| Formula | Symmetry | System | Method | Remark | Result | measured |
|---|---|---|---|---|---|---|
| C4H8N2O2Se | P-1 | -1% biaxial strain in the (010) plane | HSE06+D3 | - | lattice parameter along the a axis 5.837 angstrom; lattice constant b 7.175 angstrom; lattice constant c 8.586 angstrom; crystallographic density D_x 1.942 g/cc; mean nearest-neighbour distance 1.168 angstrom; minimum first-shell distance around Se 1.888 angstrom | - |
| VMo2PtSe8 | P2/m, #10 | - | r2SCAN+rVV10 | - | lattice parameter along the a axis 5.995 angstrom; lattice constant b 3.451 angstrom; lattice constant c 12.23 angstrom; crystallographic density D_x 7.018 g/cc; mean nearest-neighbour distance 2.529 angstrom; ∠(a, c) of the conventional cell 90.24 degrees | - |
| Sr3Rh7Cu2 | R-3m, #166 | at a pressure of 5 GPa | DFT (r2SCAN) | - | lattice parameter along the a axis 5.312 angstrom; lattice constant c 25.23 angstrom; crystallographic density D_x 8.968 g/cc; mean nearest-neighbour distance 2.679 angstrom; minimum first-shell distance around Rh 2.535 angstrom; largest Rh–ligand distance in the first coordination shell 2.677 angstrom | - |
| HfZrVTe6 | Cm, #8 | ferromagnetic | r2SCAN+D3(BJ) | - | lattice parameter along the a axis 14.88 angstrom; lattice constant b 3.923 angstrom; lattice constant c 9.447 angstrom; crystallographic density D_x 6.885 g/cc; mean nearest-neighbour distance 2.808 angstrom; ∠(a, c) of the conventional cell 108.2 degrees | - |
| Ti8CdCu3 | C2/m | +1.2% uniaxial strain along [001] | DFT (r2SCAN) | - | lattice parameter along the a axis 8.330 angstrom; lattice constant b 8.303 angstrom; lattice constant c 5.951 angstrom; crystallographic density D_x 5.912 g/cc; mean nearest-neighbour distance 2.740 angstrom; minimum first-shell distance around Ti 2.712 angstrom | - |
| Pd4Ag5 | Immm, #71 | biaxial ε_∥ = -1.5%, (100) plane | DFT (r2SCAN) | - | lattice parameter along the a axis 2.900 angstrom; lattice constant b 8.408 angstrom; lattice constant c 11.73 angstrom; crystallographic density D_x 11.21 g/cc; mean nearest-neighbour distance 2.781 angstrom; minimum first-shell distance around Ag 2.779 angstrom | - |
| CoIrPt4Al8 | C2/m, #12 | biaxial ε_∥ = -2.4%, (010) plane | DFT (r2SCAN) | - | lattice parameter along the a axis 13.53 angstrom; lattice constant b 4.273 angstrom; lattice constant c 7.092 angstrom; crystallographic density D_x 10.26 g/cc; mean nearest-neighbour distance 2.473 angstrom; minimum first-shell distance around Co 2.506 angstrom | - |
| In2Al3As3Sb2 | Imm2, #44 | - | hybrid DFT (HSE06) | - | lattice parameter along the a axis 4.261 angstrom; lattice constant b 4.262 angstrom; lattice constant c 30.20 angstrom; crystallographic density D_x 4.716 g/cc; mean nearest-neighbour distance 2.575 angstrom; minimum first-shell distance around In 2.641 angstrom | - |
| TaTi3C2Si2 | Pmm2 | at 9 GPa | DFT (r2SCAN) | - | lattice parameter along the a axis 2.971 angstrom; lattice constant b 5.630 angstrom; lattice constant c 6.299 angstrom; crystallographic density D_x 6.380 g/cc; mean nearest-neighbour distance 2.255 angstrom; minimum first-shell distance around Si 2.590 angstrom | - |
| NaHg | Cmcm | at 1 GPa | DFT (PBEsol) | - | lattice parameter along the a axis 6.747 angstrom; lattice constant b 10.85 angstrom; lattice constant c 5.115 angstrom; crystallographic density D_x 7.931 g/cc; mean nearest-neighbour distance 3.061 angstrom; minimum first-shell distance around Na 3.072 angstrom | NaHg (Cmcm): a = 7.19, b = 10.79, c = 5.21 Å (diffraction, on the paper's own axes) |
| TaTi3Si4C8 | R3m | at 2 GPa | DFT (r2SCAN) | - | lattice parameter along the a axis 3.178 angstrom; lattice constant c 64.43 angstrom; crystallographic density D_x 4.712 g/cc; mean nearest-neighbour distance 1.931 angstrom; minimum first-shell distance around Si 1.888 angstrom; largest Si–ligand distance in the first coordination shell 1.933 angstrom | - |
| TaNb3N4 | P21/m, #11 | at a pressure of 6 GPa | DFT (r2SCAN) | doubtful: the cell's symmetry or starting geometry may have kept it from a lower structure | lattice parameter along the a axis 6.257 angstrom; lattice constant b 4.337 angstrom; lattice constant c 6.996 angstrom; crystallographic density D_x 10.12 g/cc; mean nearest-neighbour distance 2.135 angstrom; minimum first-shell distance around N 2.066 angstrom | - |
| CrFe5Al2 | I4/mmm, #139 | uniaxial strain ∥ [001]: -2.4% | DFT (PBEsol) | - | lattice parameter along the a axis 3.973 angstrom; lattice constant c 11.05 angstrom; crystallographic density D_x 7.336 g/cc; mean nearest-neighbour distance 2.400 angstrom; minimum first-shell distance around Al 2.454 angstrom; largest Al–ligand distance in the first coordination shell 2.809 angstrom | - |
| Cu3Ag2Sn | Amm2, #38 | uniaxial strain ∥ [100]: +2.4% | DFT (r2SCAN) | - | lattice parameter along the a axis 4.065 angstrom; lattice constant b 4.004 angstrom; lattice constant c 11.29 angstrom; crystallographic density D_x 9.488 g/cc; mean nearest-neighbour distance 2.643 angstrom; minimum first-shell distance around Cu 2.595 angstrom | - |
| LaPtIn4Ga2 | P4/mmm, #123 | biaxial ε_∥ = +3%, (001) plane | DFT (r2SCAN) | - | lattice parameter along the a axis 4.730 angstrom; lattice constant c 8.434 angstrom; crystallographic density D_x 8.209 g/cc; mean nearest-neighbour distance 2.790 angstrom; minimum first-shell distance around Ga 2.391 angstrom; largest Ga–ligand distance in the first coordination shell 2.391 angstrom | - |
| Pu2Rh2In | P4/mbm, #127 | - | DFT (PBEsol) | - | lattice parameter along the a axis 7.417 angstrom; lattice constant c 3.666 angstrom; crystallographic density D_x 13.32 g/cc; mean nearest-neighbour distance 2.781 angstrom; minimum first-shell distance around Pu 2.759 angstrom; largest Pu–ligand distance in the first coordination shell 2.909 angstrom | - |
| GeBi2S2Te2 | Imm2, #44 | at a pressure of 2 GPa | DFT (r2SCAN) | - | lattice parameter along the a axis 5.675 angstrom; lattice constant b 6.065 angstrom; lattice constant c 11.77 angstrom; crystallographic density D_x 6.639 g/cc; mean nearest-neighbour distance 2.650 angstrom; minimum first-shell distance around Te 2.845 angstrom | - |
| CoPd5 | R32, #155 | at a pressure of 3 GPa | DFT (PBEsol) | - | lattice parameter along the a axis 4.662 angstrom; lattice constant c 13.25 angstrom; crystallographic density D_x 11.80 g/cc; mean nearest-neighbour distance 2.684 angstrom; minimum first-shell distance around Co 2.692 angstrom; largest Co–ligand distance in the first coordination shell 2.696 angstrom | - |
| CuPt-ordered Ga2PAs | - | at a pressure of 0.5 GPa | DFT (r2SCAN) | - | lattice parameter along the a axis 3.921 angstrom; lattice constant c 19.21 angstrom; crystallographic density D_x 4.777 g/cc; mean nearest-neighbour distance 2.379 angstrom; minimum first-shell distance around As 2.419 angstrom; largest As–ligand distance in the first coordination shell 2.446 angstrom | - |
| Ga4NbO8 | C2/m, #12 | - | DFT (r2SCAN) | - | lattice parameter along the a axis 12.47 angstrom; lattice constant b 3.002 angstrom; lattice constant c 9.828 angstrom; crystallographic density D_x 5.530 g/cc; mean nearest-neighbour distance 1.886 angstrom; ∠(a, c) of the conventional cell 125.3 degrees | - |
| TiRhCoCu | Pmmm | - | DFT (PBEsol) | - | lattice parameter along the a axis 3.481 angstrom; lattice constant b 3.754 angstrom; lattice constant c 3.780 angstrom; crystallographic density D_x 9.184 g/cc; mean nearest-neighbour distance 2.560 angstrom | - |
| tungsten trioxide | P-421m, #113 | - | DFT (r2SCAN) | - | lattice parameter along the a axis 7.593 angstrom; lattice constant c 3.891 angstrom; crystallographic density D_x 6.865 g/cc; mean nearest-neighbour distance 1.798 angstrom; minimum first-shell distance around W 1.776 angstrom; largest W–ligand distance in the first coordination shell 2.124 angstrom | WO3 (P21/c): density = 7.16 g/cm³ (crystalline, approximate) |
| FrAgSnCl2F4 | C2, #5 | - | hybrid DFT (HSE06) | - | lattice parameter along the a axis 6.698 angstrom; lattice constant b 10.70 angstrom; lattice constant c 6.800 angstrom; crystallographic density D_x 4.124 g/cc; mean nearest-neighbour distance 2.272 angstrom; ∠(a, c) of the conventional cell 99.56 degrees | - |
| PdInF6 | P-1, #2 | uniaxial strain ∥ [100]: +1.2% | DFT (r2SCAN) | - | lattice parameter along the a axis 5.093 angstrom; lattice constant b 5.091 angstrom; lattice constant c 5.587 angstrom; crystallographic density D_x 5.088 g/cc; mean nearest-neighbour distance 1.996 angstrom; minimum first-shell distance around Pd 1.969 angstrom | - |